Calculated properties

Calculations on HfTaIr₂ (space group #6) with SevenNet-l3i5 (machine-learned potential) yield a volume per atom of 17.2 Å3/atom.
With r2SCAN+rVV10, we obtain for NbRh₂Al₃ (space group #123) (biaxial ε_∥ = +1%, (001) plane) a volume per atom of 14.5 Å3/atom.
Calculations on InGaAl₂P₄ (space group #38) with PBEsol yield a volume per atom of 21.5 Å3/atom.
Calculations on Co₅Pt (space group #65) with PBEsol yield a volume per atom of 11.3 Å3/atom.
Calculations on BaCa₂SrTaNbO₉ (space group #156) with PBEsol yield a volume per atom of 15.4 Å3/atom.
Experiment gives TiIr (P4/mmm) a volume of 14.74 Å³/atom (diffraction). With PBEsol, we obtain for TiIr (space group #65) a volume per atom of 14.6 Å3/atom.
With LDA, we obtain for CaNiSn3 (space group I4mm) a volume per atom of 22.4 Å3/atom.
Measurements on ZnAl2S4 (Fd-3m) find a volume of 17.88 Å³/atom (diffraction). With r2SCAN, we obtain for ZnAl₂S₄ (space group #111) a volume per atom of 20.6 Å3/atom.
With MACE-MPA-0 (machine-learned potential), we obtain for CaGe4O9 (space group C2) (-0.5% biaxial strain in the (010) plane) a volume per atom of 12.5 Å3/atom.
Experiment gives CaFeO2 (P4/mmm) a volume of 12.69 Å³/atom (diffraction). With optB88-vdW+U, we obtain for infinite-layer CaFeO₂ (space group #123) a volume per atom of 12.5 Å3/atom.
Calculations on Ga₂Al₃N₅ (space group #44) with PBEsol yield a volume per atom of 10.8 Å3/atom.
With PBEsol, we obtain for PbSi₅ (space group #12) a volume per atom of 22.7 Å3/atom.
With Stillinger-Weber (force field), we obtain for Cd₄Hg₂S₃TeSe₂ (space group #8) (biaxial ε_∥ = -2.4%, (001) plane) a volume per atom of 26.4 Å3/atom.
With HSE06, we obtain for LiSr₂AuO₄ (space group #123) a volume per atom of 13.9 Å3/atom.
Calculations on MgZnO₂ (space group #164) (uniaxial [0001] strain of -0.5%) with rigid-ion Morse (force field) yield a volume per atom of 9.3 Å3/atom.
With r2SCAN, we obtain for CuAlSnSe4 (space group I-4) (+1% biaxial strain in the (001) plane) a volume per atom of 25.4 Å3/atom.